Calculated properties

Mn2CoAl3 [P4/mmm], -1.5% biaxial strain in the (001) plane; DFT-PBEsol; magnetic moment: 0.76 μB/atom
Mn3As2O8 [P-1, No. 2]; r²SCAN+rVV10 (remark: not the ground state; doubtful: it includes the strain energy of another functional's geometry); formation energy: -1.73 eV/atom [experimental value: Mn3As2O8 (phase not stated): formation enthalpy = -2366.3 kJ/mol (single crystal, 298.15 K)]
ScHfAl4 [F-43m, No. 216]; DFT (r2SCAN); lattice constant a: 7.480 Å; density: 5.260 g/cm³; mean distance to the nearest neighbour: 2.794 Å
Cu7In [Fm-3m]; DFT (r2SCAN); formation energy: 0.04 eV/atom
CuBSSe [Cc, No. 9], 8 GPa; hybrid DFT (HSE06); longest distance from Se to its first shell of neighbours: 2.040 Å; change in volume: -6.361 %
MnFe3 [P63/mmc, No. 194]; DFT (r2SCAN) (remark: doubtful); volume: 13.0 Å³/atom
BaAu2BiSb [P21/m, No. 11]; PET-OMat-S (machine-learned potential); volume: 28.5 Å³/atom
La2CoNiCu2Si4 [P4mm, No. 99], +3% (110) biaxial strain; LAK; reflectance at 589 nm: 45.72 %; refractive index at 589 nm: 2.386; extinction coefficient at 589 nm: 2.473; refractive index at 193 nm: 1.750; extinction coefficient at 193 nm: 2.132
VPb2 [P6222, No. 180]; AM05 (remark: not the ground state); density of states within about 0.2 eV of the Fermi level: 1.458 states/eV per atom; spin polarisation near the Fermi level: 37.70 %; largest spin moment on one atom: 2.470 μB
Mg3ZnCd2S4Se2 [P1, No. 1]; DFT-PBEsol; lattice constant a: 6.594 Å; lattice constant b: 7.036 Å; lattice constant c: 7.050 Å; density: 3.798 g/cm³; mean distance to the nearest neighbour: 2.427 Å
ordered Cd0.75Zn0.25Se0.75Te0.25 [Pm, No. 6]; DFT (LDA) (remark: doubtful: it includes the strain energy of another functional's geometry); formation energy: -0.49 eV/atom
Cr3Fe [P63/mmc, No. 194]; optPBE-vdW; density of states within about 0.2 eV of the Fermi level: 1.950 states/eV per atom
ordered K0.5Rb2.5AuBr2 [C2/m, No. 12]; DD-PBE0+SOC; computed band gap: 5.02 eV
orthorhombic cesium lead bromide; WC; hole mass (harmonic mean over directions): 1.563 m_e [experimental value: hole mass = 0.24 m_e (single crystal, angle-resolved photoelectron spectroscopy)]
strontium orthoplumbate [P21/c, No. 14], in the Sr2GeO4 lattice; hybrid DFT (HSE06); mean distance to the nearest neighbour: 2.100 Å; mean distance from the Pb site to its 4 nearest neighbours: 2.017 Å
vanadium diselenide [R3m, No. 160]; HSE06+D3(BJ); largest spin moment on one atom: 1.524 μB
ZrB12 [Fm-3m], +2% biaxial strain in the (001) plane, other dimensions held; OFR2; density of states within about 0.4 eV of the Fermi level: 0.105 states/eV per atom; energy relative to the unstrained cell: 10.33 meV/atom; mean in-plane stress, positive in tension: 10.56 GPa
Na2AlScTe4 [P2/m, No. 10]; hybrid DFT (HSE06); computed band gap: 0.61 eV
ordered LiGaS1.5Te0.5 [C2, No. 5]; vdW-DF3-opt2; volume: 22.0 Å³/atom
ordered Cd0.125Zn0.875O [P3m1, No. 156], -2% (11-20) biaxial strain; DFT (r2SCAN); volume: 12.2 Å³/atom
ordered Sn0.125Ge0.125Si0.75 [I-4, No. 82], +2.4% (100) biaxial strain; DFT (r2SCAN); volume: 22.6 Å³/atom
CoPdS2 [P-6m2, No. 187]; MACE-MPA-0 (machine-learned potential); shear modulus (Hill average): 14.05 GPa; Young's modulus (Hill average): 40.41 GPa; elastic constant C11: 110.0 GPa; elastic constant C12: 86.59 GPa; elastic constant C13: 84.26 GPa; elastic constant C33: 358.1 GPa
LaIrInGa4 [P4/mmm, No. 123]; DFT (r2SCAN); density of states within about 0.2 eV of the Fermi level: 0.297 states/eV per atom
Au5Al3 [Cmmm, No. 65]; HSE12s+SOC; computed band gap: 0.00 eV
ordered In0.375Ga0.625Se0.625S0.375 [P3m1, No. 156], +1.5% (0001) biaxial strain; r²SCAN+D3(BJ); strain normal to the (0001) plane: -0.987 %
Au2CoGeS4 [Pmn21]; DFT (r2SCAN) (remark: not the ground state); volume: 21.2 Å³/atom
C4H12F4O2Se2Sn2 [P-1], -1.2% uniaxial strain along [100]; rVV10; volume: 11.9 Å³/atom
TiMnAg6 [P4/mmm]; DFT (r2SCAN); formation energy: 0.12 eV/atom
Hf2Co7 [C2/m, No. 12]; HSEsol; computed band gap: 0.00 eV
NbSi2C3 [P3m1, No. 156], 9 GPa; SevenNet-0 (machine-learned potential); volume: 11.2 Å³/atom
NaAgI6 [P-1]; PET-OMAD-S (machine-learned potential); bulk modulus: 10 GPa
ordered Y4FeIn0.5Ga2.5 [I4/mmm, No. 139]; DFT (r2SCAN); density: 5.849 g/cm³; mean distance to the nearest neighbour: 3.075 Å; lattice constant a: 5.033 Å; lattice constant c: 28.84 Å; mean distance from the Y site to its first shell of neighbours: 3.279 Å